compound  space group  method  result  experimental value
Mg-Au-Zn-Al compound MgAu4Zn2Al  R-3m, no. 166  r²SCAN  wavelength of the reflectance dip 650 nm; reflectance R(λ_dip) 72 %  -
C18H15IO2S  P21, no. 4  r²SCAN+rVV10  enthalpy of formation -0.10 eV/atom  -
K5H3Cl2  C2/m, no. 12  r²SCAN+rVV10  cell volume per atom 25.6 Å³/atom  -
Y-Pd-In compound Y2Pd2In3  C2/m, no. 12  r²SCAN  hyperbolic bandwidth 0.00 eV; average interband ε₂ between 800 and 2500 nm 40  -
La-Co-In compound La3CoIn  Pm-3m, no. 221  r²SCAN  NN La–Co separation 2.65 angstrom; NN La–In separation 3.75 angstrom  -
sodium plutonium fluoride (Na2PuF8)  I4/mmm, no. 139  r²SCAN  mn* parallel to the (001) plane 24 m0  -
CaCoOS  P63mc, no. 186  r²SCAN  max. atomic-sphere spin moment ms 2.16 μ_B; energy by which the best altermagnetic configuration is favored over the best non-altermagnetic one -32 meV per magnetic atom  ordered moment = 2.72 μB (for Co, 8 K, neutron powder diffraction)
cesium potassium cadmium fluoride (CsKCd2F6)  P4/mmm, no. 123  r²SCAN  mean atoms-in-molecules (AIM) basin volume for Cs 31.8 Å³; mean atoms-in-molecules (AIM) basin volume for K 21.1 Å³; mean atoms-in-molecules (AIM) basin volume for Cd 13.7 Å³; mean atoms-in-molecules (AIM) basin volume for F 15.5 Å³  -